Al₂YB₂N₅ (space group Imm2, No. 44) was studied in DSH, where its computed direct band gap equals 2.836 eV. foordite tin niobate was studied in HISS+SOC, where its computed direct band gap equals 3.048 eV. Within evGW0@r²SCAN, GaIn₃Ca₂Te₈ (space group Pm, No. 6) ((010) biaxial strain, ε = +1.2%) is found to have a computed direct band gap of 2.069 eV. Within hybrid DFT (HSE06), Ga₃In₂P₂As₃ (space group Imm2, No. 44) ((001) biaxial strain, ε = +2%) is found to have a computed direct band gap of 1.001 eV, an energy difference ΔE with respect to the unstrained lattice of 6.442 meV atom⁻¹ and a direction-averaged in-plane stress σip (positive for tension) of 2.101 GPa. indium orthovanadate (space group Pnc2, No. 30) was studied in DFT (PBEsol), where its computed direct band gap equals 2.345 eV. gamma-TeO2 (space group P212121) (-3.6% uniaxial strain along [100], other dimensions held) was studied in revPBE0, where its computed direct band gap equals 5.218 eV. In experiments on unstrained TeO2 (alpha-TeO2 (paratellurite), P41212), the smallest direct gap is 3.79 eV (powder, diffuse reflectance spectroscopy). ZnAgSbO₄ (space group I4̄, No. 82) was studied in hybrid DFT (HSE06), where its computed direct band gap equals 2.463 eV and its hole effective mass (harmonic mean over directions) equals 3.331 m_0. Al₂InPAs₂ (space group Imm2, No. 44) (4 GPa) was studied in hybrid DFT (HSE06), where its computed direct band gap equals 2.506 eV. Mg6GeO8 (space group Fm-3m) was studied in Hartree-Fock, where its computed direct band gap equals 15.07 eV. Ga₇P₃As₃Sb (space group R3m, No. 160) was studied in HISS+SOC, where its computed direct band gap equals 0.613 eV. Ga₄C₃ (space group R3̄m, No. 166) ((0001) biaxial strain, ε = +1.6%) was studied in EV93, where its computed direct band gap equals 1.123 eV. Au₂NaCs₃AsP (space group Pm, No. 6) was studied in DFT (r2SCAN), where its computed direct band gap equals 0.535 eV. Within hybrid DFT (HSE06), thallium tetrafluoroaluminate (space group P4/mmm, No. 123) is found to have a computed direct band gap of 5.567 eV. Within DFT (LDA), Zn₃CaO₄ (space group P4̄m2, No. 115) is found to have a computed direct band gap of 1.274 eV. Within hybrid DFT (HSE06), MoLa₆Se₁₂ (space group R3̄, No. 148) is found to have a computed direct band gap of 0.704 eV. ZnBeGe₂As₄ (space group I4̄2m, No. 121) (in the BeZnSn₂As₄ lattice) was studied in HISS, where its computed direct band gap equals 0.510 eV. MgBa₂F₆ (space group I4/mmm, No. 139) ((001) biaxial strain, ε = +1.5%) was studied in B1WC, where its computed direct band gap equals 8.657 eV. Within hybrid DFT (HSE06), BeZnTe2 (space group Pmn21) (+2.4% uniaxial strain along [001], other dimensions held) is found to have a computed direct band gap of 2.787 eV. Within hybrid DFT (HSE06), Ti2Pt2GeSi (space group P-4m2) (+2.4% biaxial strain in the (001) plane, other dimensions held) is found to have a computed direct band gap of 1.541 eV. Within DD-RSH-CAM, Zn₅MgS₃Se₃ (space group P3m1, No. 156) is found to have a computed direct band gap of 3.420 eV. Within r²SCAN+D3(BJ), B₂PAs (space group I4̄2d, No. 122) ([110] axis strained uniaxially by -4.5%) is found to have a computed direct band gap of 0.946 eV. Within WC, davemaoite (monocalcium silicate) (space group Pm3̄m, No. 221) ((110)-plane biaxial strain: +4.5%, cell clamped out of plane) is found to have a computed direct band gap of 3.413 eV. Within DFT (r2SCAN), Al₂GaIn₂As₅ (space group I4̄m2, No. 119) (in the In₂GaAl₂P₅ lattice) is found to have a computed direct band gap of 1.521 eV. K2PtS2 (space group Cmc21) (at 1 GPa) was studied in GW (G0W0 from PBE), where its computed direct band gap equals 3.089 eV.